First-principles data

Calculations on CdZrZn₂ intermetallic [P4/mmm, no. 123] with vdW-DF-cx yield a calculated energy gap of 0.0 eV.
With HSE06, we obtain for rubidium telluride (Rb₂Te₅) [C2/m, no. 12] a calculated energy gap of 0.9 eV.
Calculations on MgVPb intermetallic [P4/nmm, no. 129] (at 4 gigapascals) with HSE06 yield a calculated energy gap of 0.0 eV.
Calculations on half-Heusler YPdSb [F-43m] with HSE06 yield a calculated energy gap of 0.5 eV.
With DD-RSH-CAM, we obtain for GeF₄ [I4̄3m, no. 217] (at 6 gigapascals) a calculated energy gap of 12.7 eV.
With LAK, we obtain for MgZn2O3 [Imm2] a calculated energy gap of 2.2 eV. In experiments on MgZn2O3 (alloy, P63mc), the band gap is 3.99 eV (film, optical transmission).
Calculations on SnZnCu₂Se₃Te [Cm, no. 8] ((001) in-plane biaxial strain of +1.2%) with HSE06 (remark: doubtful) yield a calculated energy gap of 0.6 eV.
Calculations on Ca₄N₂ClI [P6̄m2, no. 187] (uniaxial [112̄0] strain of -1%) with GW (G₀W₀@r²SCAN) yield a calculated energy gap of 3.8 eV.
Calculations on scandium rubidium oxide (ScRbO₂) [R3̄m, no. 166] with rSCAN yield a calculated energy gap of 3.9 eV.
Calculations on ZnCoSr₂O₂Se₂ [P3m1, no. 156] (uniaxial [112̄0] strain of -1.5%) with v2-sregTM (remark: not the ground state) yield a calculated energy gap of 0.7 eV.
With HSE06+D3(BJ), we obtain for hafnium tin telluride (HfSn₂Te₆) [R3̄, no. 148] (at 2 gigapascals) a calculated energy gap of 0.0 eV.
With SOGGA11-X, we obtain for TlCd₂PN₄ [Pmn2₁, no. 31] a calculated energy gap of 2.7 eV.
With r2SCAN, we obtain for MgSc2C [R-3m] a calculated energy gap of 0.0 eV.
Calculations on barium strontium niobium oxide (Ba₃SrNb₂O₉) [P3̄m1, no. 164] with HSE06 yield a calculated energy gap of 4.4 eV.
With r2SCAN, we obtain for thallium niobium oxide (Tl₃NbO₄) [Imm2, no. 44] a calculated energy gap of 2.8 eV.
With AM05, we obtain for BeSiBiSb [Cc, no. 9] a calculated energy gap of 0.3 eV.
Calculations on zinc-blende BAs with HSE06 yield a calculated energy gap of 1.9 eV. When it is measured, the band gap is 1.82 eV (cubic (zinc blende), single crystal, 300 K, UV-visible absorption).
With PBEsol, we obtain for BaCaAg2P2 [P-3m1] a calculated energy gap of 0.0 eV.
With HSE06+D3(BJ), we obtain for sodium tin nitride (NaSnN) [P6₃mc, no. 186] a calculated energy gap of 1.9 eV.
With HSE06, we obtain for niobium hafnium carbide (Nb₂HfC₃) [Immm, no. 71] (same cell size and shape as Nb₂TiC₃) a calculated energy gap of 0.0 eV.
Calculations on Au₂AgSn intermetallic [P4/mmm, no. 123] with HSE06 yield a calculated energy gap of 0.0 eV.
Calculations on zirconium titanium platinum silicide (Zr₂TiPtSi₄) [Pm, no. 6] (same cell size and shape as Zr₂TiNiSi₄) with HSE06 yield a calculated energy gap of 0.0 eV.
Calculations on Sn4S6TeSe [P1] with HLE17 yield a calculated energy gap of 0.9 eV.
With HSE06, we obtain for Na₂InBi intermetallic [Cmcm, no. 63] a calculated energy gap of 0.0 eV.
With HSE06, we obtain for LaSeS [Cm, no. 8] a calculated energy gap of 2.3 eV.
Calculations on sodium strontium aluminum hydride (NaSrAlH₆) [F4̄3m, no. 216] (applied [001]–[110] shear of +1.5%) with r²SCANh yield a calculated energy gap of 3.8 eV.
With LMBJ, we obtain for SiTeS [I2₁2₁2₁, no. 24] a calculated energy gap of 1.6 eV.
Calculations on ordered TaSi₀.₅Ge₀.₅ [Cmmm, no. 65] with r2SCAN yield a calculated energy gap of 0.0 eV.
Calculations on beryllium cadmium telluride (Be₄CdTe₅) [I4̄m2, no. 119] (uniaxial [001] strain of +1.6%) with PBEsol yield a calculated energy gap of 1.7 eV.
With PBEsol+D3(BJ), we obtain for La₂MgGeO₆ [R3̄, no. 148] a calculated energy gap of 4.5 eV.
Calculations on AgCuMgSnTe4 [I-4] (-2% uniaxial strain along [001]) with evGW0@r²SCAN yield a calculated energy gap of 0.7 eV.
With LAK, we obtain for ordered ZnS₀.₅Se₀.₅ [Pmn2₁, no. 31] a calculated energy gap of 2.6 eV.